{"formula": "La4Cu6MnS10", "sg": "P-1", "xc": "rev-vdW-DF2", "net spin moment [μ_B/atom]": 0.24}
{"formula": "Cr5Si3", "sg": "I4/mcm", "xc": "vdW-DF-cx", "a-axis length [Å]": 9.011, "c [Å]": 4.542, "experiment": "a = 9.16, c = 4.64 Å (tetragonal)"}
{"formula": "MnYO3", "sg": "P63cm, #185", "xc": "B3LYP", "volume per atom [Å3/atom]": 12.6, "experiment": "volume = 12.37 Å³/atom (180 K, diffraction)"}
{"formula": "CsSCN", "sg": "Pnma", "xc": "r²SCANh", "Debye temperature θD [K]": 145, "experiment": "Debye temperature = 132 K (from elastic constants, from room-temperature ultrasonic elastic constants)"}
{"formula": "ulexite (NaCaB5O6(OH)6·5H2O)", "xc": "BEEF-vdW", "volume per atom [Å3/atom]": 9.1, "experiment": "volume = 8.61 Å³/atom (diffraction)"}
{"formula": "ZnTe", "sg": "F-43m", "xc": "RPBE", "high-frequency dielectric constant ε∞": 8.89, "experiment": "electronic permittivity = 7.28 (300 K)"}
{"formula": "corundum-type Cr2O3", "xc": "r²SCAN+U, with HSE06's ε∞", "NAC-corrected ω_max at Γ [cm⁻¹]": 751}
{"formula": "alpha-BiB3O6", "xc": "PBE", "remark": "it relaxed far from the starting structure; of the electrons alone, at long wavelengths", "refraction index": 1.83, "birefringence δ": 0.189, "experiment": "refractive index = 1.7854 (single crystal, middle principal value)"}
{"formula": "hcp Re", "sg": "P63/mmc, #194", "xc": "HSEsol", "volume per atom [Å3/atom]": 14.3, "experiment": "volume = 14.71 Å³/atom (diffraction)"}
{"formula": "ilmenite (TiFeO3)", "xc": "rVV10", "formation enthalpy [eV/atom]": -2.39, "experiment": "formation enthalpy = -1236.6 kJ/mol (ilmenite, 298 K)"}
{"formula": "Ti3Nd2BaO10", "sg": "P21/m, #11", "xc": "revPBE+D3", "a-axis length [Å]": 7.727, "unit cell dimension b [Å]": 7.622, "c [Å]": 14.346, "crystallographic angle β [deg]": 97.66}
{"formula": "Ti2Sm2O5S2", "sg": "I4/mmm, #139", "xc": "BLYP", "a-axis length [Å]": 3.866, "c [Å]": 23.753, "experiment": "a = 3.819, c = 22.964 Å (diffraction)"}
{"formula": "H4B2O4", "sg": "P21/c", "xc": "r²SCAN+rVV10", "cohesive energy E_coh [eV/atom]": 4.78}
{"formula": "half-Heusler SnPtTi", "sg": "F-43m, #216", "xc": "PET-MAD (a learned potential that was trained on r²SCAN), at its own relaxed structure and not DFT's", "formation enthalpy [eV/atom]": -0.93}
{"formula": "filled skutterudite Os4CeP12", "xc": "LDA", "B0 [GPa]": 197, "experiment": "bulk modulus = 150 GPa (filled skutterudite, LaFe4P12 type, x-ray diffraction)"}
{"formula": "rock-salt EuSe", "sg": "Fm-3m", "xc": "PET-OMat, harmonic, on a structure that the potential relaxed and DFT didn't", "remark": "without LO-TO splitting", "highest optical phonon frequency at Γ [cm⁻¹]": 129, "experiment": "zone-centre TO phonon = 134 cm⁻¹ (cubic, 2 K, IR measurement)"}
{"formula": "BaIrO3", "sg": "Pm-3m", "xc": "vdW-DF3-opt2", "volume per atom [Å3/atom]": 13.1, "experiment": "volume = 13.79 Å³/atom (diffraction)"}
{"formula": "NbNi3", "sg": "Pmmn", "xc": "optB86b-vdW", "a-axis length [Å]": 4.226, "unit cell dimension b [Å]": 5.079, "c [Å]": 4.523, "experiment": "a = 4.25, b = 5.11, c = 4.54 Å (diffraction, on the paper's own axes)"}
{"formula": "full-Heusler SnVFe2", "xc": "HSE06", "a-axis length [Å]": 6.109, "experiment": "a = 5.959 Å (diffraction)"}
{"formula": "NaCl-type YS", "xc": "B3LYP", "elastic constant C33 [GPa]": 211, "elastic constant C44 [GPa]": 20.6, "elastic constant C66 [GPa]": 20.6, "experiment": "C44 = 30 GPa"}
{"formula": "B2 NiAl", "sg": "Pm-3m", "xc": "r²SCAN+rVV10", "volume per atom [Å3/atom]": 11.7, "experiment": "volume = 11.96 Å³/atom (diffraction)"}
{"formula": "rutile MnF2", "sg": "P42/mnm, #136", "xc": "r²SCAN+U", "remark": "without LO-TO splitting", "highest optical phonon frequency at Γ [cm⁻¹]": 475, "experiment": "highest zone-centre phonon = 476 cm⁻¹ (polarized Raman scattering at room temperature)"}
{"formula": "spinel Co3O4", "xc": "rVV10", "a-axis length [Å]": 8.155, "experiment": "a = 8.11 Å (spinel)"}
{"formula": "brucite (MgO2H2)", "case": "using the r2SCAN-rVV10 relaxed structure", "xc": "AFQMC", "cohesive energy E_coh [eV/atom]": 4.28, "experiment": "cohesive energy = 2007 kJ/mol, or 4.16 eV per atom (standard enthalpy of atomisation)"}
{"formula": "In2Li2GeS6", "sg": "Cc, #9", "xc": "rVV10", "formation enthalpy [eV/atom]": -0.80}
{"formula": "α-MnSO4", "xc": "r²SCAN+U", "volume per atom [Å3/atom]": 12.1, "experiment": "volume = 12.09 Å³/atom (diffraction)"}
{"formula": "ZnBa2Si2O7", "sg": "C2/c, #15", "xc": "PBE0", "theoretical band gap [eV]": 6.63}
{"formula": "defect stannite In2HgTe4", "xc": "HSE06+D3", "theoretical band gap [eV]": 1.27, "experiment": "band gap = 0.9 eV (defect stannite, single crystal, 300 K, direct, E perpendicular to c, electroreflectance)"}
{"formula": "LiH", "sg": "Fm-3m", "xc": "PBE0", "a-axis length [Å]": 3.991, "experiment": "a = 4.08 Å (NaCl type, 298 K)"}
{"formula": "LiZnPO4", "sg": "Cc", "xc": "HSEsol", "theoretical minimum direct energy gap [eV]": 6.34}
{"formula": "chalcopyrite-type ZnGeP2", "xc": "r²SCAN0", "remark": "the highest of several in any direction", "νLO(Γ) [cm⁻¹]": 424}
{"formula": "pyromorphite (Pb5P3O12Cl)", "xc": "HSE06+D3", "volume per atom [Å3/atom]": 14.8, "experiment": "volume = 15.14 Å³/atom (diffraction)"}